Simulation summary

HSE predicts that MnFe3Ni2 (space group No. 99) has a DOS near E_F (about ±0.2 eV) of 0.351 states/eV per atom, a near-E_F spin polarization of -34.98 % and a largest atomic spin magnetic moment of 3.736 Bohr magnetons.
r²SCAN predicts that BaV2CoO8(10-10) surface (space group No. 147) (4.5 Å film) has a CBM depth below vacuum of 6.6 eV.
r²SCAN gives Ba4SnP(1 0 1) surface (space group No. 123) (9.1 Å film) an average distance from each atom to its closest neighbor of 3.387 Å, a vertical distance between the film's topmost and bottommost nuclei of 7.271 Å and a minimum distance between any two atoms of 3.312 Å.
r2SCAN+SOC gives KZrSe2F(0 1 0) surface (space group No. 11) (3.8 Å film) a CBM depth below vacuum of 3.8 eV.
GGA-PBEsol predicts that a Zn dopant on a Ga site (Zn_Ga) in LaRhPdGa2 (space group No. 119) (1 in 10) has a DOS near E_F (about ±0.4 eV) of 0.593 states/eV per atom.
GGA-PBEsol predicts that CaMnFeGe2(1 0 0) surface (space group No. 119) (5.8 Å film) has a DOS near E_F (about ±0.2 eV) of 0.625 states/eV per atom, a near-E_F spin polarization of -16.47 % and a largest atomic spin magnetic moment of 2.816 Bohr magnetons.
HSE06+D3(BJ) predicts that a S dopant on a Te site (S_Te) (site 2 of 2) in Pt3Se4Te2 (space group No. 146) (1 in 8) has a DOS near E_F (about ±0.4 eV) of 0.205 states/eV per atom.
r2SCAN+rVV10 predicts that a Mn dopant on a Ti site (Mn_Ti) in TiTaWRu (space group No. 99) (1 in 8) has a DOS near E_F (about ±0.4 eV) of 0.573 states/eV per atom, a near-E_F spin polarization of 8.83 %, a total spin moment per cell of 2.406 Bohr magnetons and a largest atomic spin magnetic moment of 3.185 Bohr magnetons.
HSE gives an As dopant on a Si site (As_Si) (11-fold site) in Ni2Si (space group No. 189) (1 in 9) (remark: doubtful: the cell isn't fully relaxed) an energy of substitution of 0.5 eV.
HISS gives SrZnSn2(0 1 0) surface (space group No. 11) (11.3 Å film) a work function Φ of 4.0 eV.
r²SCAN gives ordered Ga0.75Al0.25N(0 1 0) surface (space group No. 8) (7.9 Å film) a surface energy per unit area of 2.1 J m⁻².
GGA-PBEsol predicts that BaAgSi(1 0 0) surface (space group No. 71) (4.5 Å film) has a calculated bandgap energy of 0.0 eV.
GGA-PBEsol predicts that neutral Se on the Bi site (Se_Bi) (site 1 of 2) in Pb7Bi4Se13 (space group No. 2) (48-atom cell, from the pure elements) has a defect formation energy of 1.7 eV.
r2SCAN+SOC gives LaPd6Te2 (space group No. 8) a DOS near E_F (about ±0.4 eV) of 0.472 states/eV per atom.
BEEF-vdW predicts that Sr3Mn2O7 (space group No. 139) (remark: not the ground state) has a largest atomic spin magnetic moment of 2.628 Bohr magnetons.
HSE gives a (11-20) film of FrCrSe2 (about 8 Å thick (on the ordered crystal's own axes)) a valence band maximum below the vacuum level of 3.7 eV.
HSE predicts that a (110) film of Fe3PtNi2 (about 7 Å thick (on the ordered crystal's own axes)) has a DOS near E_F (about ±0.2 eV) of 0.309 states/eV per atom, a near-E_F spin polarization of -16.96 % and a largest atomic spin magnetic moment of 3.418 Bohr magnetons.
AM05 gives BaSr2Mg2In2(11-20) surface (space group No. 166) (13.0 Å film) a DOS near E_F (about ±0.2 eV) of 0.754 states/eV per atom.
rVV10 predicts that the neutral Zr vacancy (V_Zr) (next to 6 Bi, 1 Hf and 3 Zr) in ordered Hf0.25Zr0.75Bi (space group No. 59) (32-atom cell) has a DOS near E_F (about ±0.4 eV) of 0.637 states/eV per atom.
LAK predicts that ordered Sr2.5Ca0.5Sn5 (space group No. 38) has a DOS near E_F (about ±0.4 eV) of 0.371 states/eV per atom.
rVV10 gives CaAlSi (space group I41md) a DOS near E_F (about ±0.2 eV) of 0.357 states/eV per atom.
GGA-PBEsol predicts that NbGe (space group No. 198) has a V/N of 17 Å³ per atom.
HSE gives a neutral Lu-on-Ba antisite (site 2 of 2) in Ba2LuInSe5 (space group P21) (36-atom cell) a calculated widest DOS gap near the Fermi level E_F of 1.972 eV and a calculated E_LUMO − E_HOMO of 0.000 eV.
GGA-PBEsol gives Ta3W2C5(0 1 0) surface (space group No. 71) (6.6 Å film) a surface energy per unit area of 1.7 J m⁻².
r²SCAN predicts that Cd5HgSe6 (space group No. 146) has a unit-cell edge length a of 7.525 Å and a c lattice constant of 42.56 Å.
r²SCAN gives FrInO2(1 1 0) surface (space group No. 122) (6.7 Å film) a CBM depth below vacuum of 2.8 eV.
r²SCAN predicts that Li4BaAs2 (space group No. 166) has a calculated bandgap energy of 1.0 eV.
r2SCAN+D4 predicts that InAl5As6 (space group No. 5) (remark: doubtful) has an effective mass of electrons of 0.32 m_0.
GGA-PBEsol predicts that the (11-20) surface of CsNiBr3 (space group P63/mmc) (14.8 Å film) has a valence band maximum below the vacuum level of 5.1 eV.
In the lab, VS (Pnma) shows a volume of 14.11 Å³/atom (diffraction). GGA-PBEsol predicts that VS (space group Pnma) has a V/N of 13 Å³ per atom.
PET-OMat-S (machine-learned potential) predicts that a neutral Al vacancy in TiTaAl2 (space group P4/mmm) (32-atom cell, from the pure elements) has a defect formation energy of 2.7 eV.
GGA-PBEsol gives CaIrP (space group No. 198) (remark: without LO-TO splitting) a top zone-centre optical mode of 449 1/cm.